{"formula": "Ca2P", "sg": "R-3m", "xc": "PBE+D3(BJ)", "density of states within about 0.2 eV of the Fermi level [states/eV per atom]": 0.686, "mean Fermi velocity [10⁵ m/s]": 2.774}
{"formula": "1T-SnSe2", "sg": "P-3m1", "case": "-1.5% biaxial strain in the (0001) plane, other dimensions held", "xc": "GW (G0W0 from LDA)", "calculated band gap [eV]": 0.7, "experimental value": "SnSe2 (P-3m1): band gap = 1.0 eV (n-type)"}
{"formula": "Ag2InAl3", "sg": "Fmm2", "xc": "vdW-DF", "density of states within about 0.2 eV of the Fermi level [states/eV per atom]": 0.376}
{"formula": "CsCl-type CsI", "sg": "Pm-3m", "xc": "GGA-PBE", "volume [Å³/atom]": 51, "experimental value": "volume = 47.62 Å³/atom (diffraction)"}
{"formula": "AuMnSb", "sg": "I-4m2", "xc": "PET-OMat-S (machine-learned potential)", "shear modulus (Hill average) [GPa]": 8.89, "Young's modulus (Hill average) [GPa]": 25.66, "highest zone-centre vibration of the computed cell [cm⁻¹]": 152.9, "Poisson's ratio (Hill average)": 0.444, "longitudinal speed of sound in a polycrystal [km/s]": 3.096, "transverse speed of sound in a polycrystal [km/s]": 0.983}
{"formula": "In3AlN4", "sg": "P3m1", "xc": "r2SCAN meta-GGA", "volume [Å³/atom]": 14}
{"formula": "Ge5Si3", "sg": "P3m1", "case": "+1% uniaxial deformation along [11-20], cell otherwise fixed", "xc": "HSE06 hybrid DFT", "calculated band gap [eV]": 0.8}
{"formula": "Li2TiWF12", "sg": "R-3m", "case": "+3% biaxial strain in the (0001) plane", "xc": "PET-MAD-S 1.6+D3(BJ) (machine-learned potential)", "energy relative to the unstrained cell [meV/atom]": 4.661, "mean in-plane stress, positive in tension [GPa]": 1.585}